Computed values

## HfRuSi in Ima2, axes c < a < b
r2SCAN results
lattice constant a: 7.334 Å
lattice constant b: 11.440 Å
lattice constant c: 6.640 Å

## periodic (101) heterostructure of rutile-structured TiO₂ and SnO₂, 1 and 1 cation planes in turn, stress-free, space group Pc, the ideal rutile cell's axes
PBEsol results
remark: not checked against measurements
lattice constant a: 4.670 Å
lattice constant b: 4.694 Å
lattice constant c: 3.094 Å
volume per formula unit: 33.92 Å³
largest deviation of a cell angle from 90°: 0.2 degrees

## polar orthorhombic (Pca21) Hf0.5Zr0.5O2, (001) film at -3% biaxial strain, one quasi-random Hf16Zr16O64 cell
LDA results
remark: not checked against measurements
lattice constant a: 5.042 Å
lattice constant b: 4.847 Å
lattice constant c: 5.127 Å

## GaN in the flat-layer P6_3/mmc-type hexagonal structure (planarity imposed), 8.33% of cation sites occupied by Y, clamped to the wurtzite phase's (0001) plane at +2% biaxial strain, one quasi-random Ga44Y4N48 cell
r2SCAN results
remark: not checked against measurements
lattice constant a: 3.304 Å
lattice constant c: 4.929 Å

## polar orthorhombic (Pca21) ZrO2 with Y on 12.5% of the cation sites and compensating vacancies on 3.12% of the O sites, with the dopants clustered on neighbouring sites, stress-free, Zr28Y4O62 cell
PBEsol results
remark: the polar phase is strongly distorted
lattice constant a: 5.242 Å
lattice constant b: 5.096 Å
lattice constant c: 5.125 Å

## AuITe₂ in Pmma, axes b < c < a
r2SCAN results
remark: without dispersion, so weakly bound layers or chains may lie too far apart
lattice constant a: 12.984 Å
lattice constant b: 4.094 Å
lattice constant c: 4.810 Å
expt.: a = 12.579, b = 4.056, c = 4.741 Å (diffraction, on the paper's own axes)

## NiSi (nickel monosilicide) in Pnma, axes b < a < c
r2SCAN results
lattice constant a: 5.113 Å
lattice constant b: 3.343 Å
lattice constant c: 5.570 Å
expt.: a = 5.175, b = 3.332, c = 5.609 Å (diffraction, on the paper's own axes)

## orthorhombic Pca2_1 HfO₂ with Y and Gd on 6.25% and 6.25% of the cation sites and compensating V_O on 3.12% of the O sites, stress-free, one quasi-random Hf28Y2Gd2O62 cell
HSE06 results
remark: not checked against measurements
lattice constant a: 5.267 Å
lattice constant b: 5.076 Å
lattice constant c: 5.129 Å

## ZB GaN containing 8.33% gadolinium (cation basis), stress-free, one quasi-random Ga44Gd4N48 cell
LDA results
remark: not checked against measurements
lattice constant a: 4.521 Å

## wurtzite-type Al₀.₇₅Sc₀.₂₅N with lanthanum substituted on 8.33% of the cation sites, (0001) film at +1% biaxial strain, one quasi-random Al32Sc12La4N48 cell
r2SCAN results
remark: not checked against measurements
lattice constant a: 3.329 Å
lattice constant c: 5.055 Å

## anatase-phase TiO₂, (112) film at -1% biaxial strain, space group C2/c, the ideal anatase cell's axes a ≤ b
LDA results
remark: not checked against measurements
lattice constant a: 3.738 Å
lattice constant b: 3.738 Å
lattice constant c: 9.412 Å
volume per formula unit: 32.86 Å³
largest deviation of a cell angle from 90°: 1.0 degrees

## cell of 16 MgO formula units in the NaCl structure with 1 Be substituting for Mg, (111) film at -2% biaxial strain, space group Cm, pseudocubic axes a ≤ b ≤ c
PBEsol results
remark: not checked against measurements
lattice constant a: 4.151 Å
lattice constant b: 4.151 Å
lattice constant c: 4.163 Å
volume per formula unit: 17.92 Å³
largest deviation of a cell angle from 90°: 1.3 degrees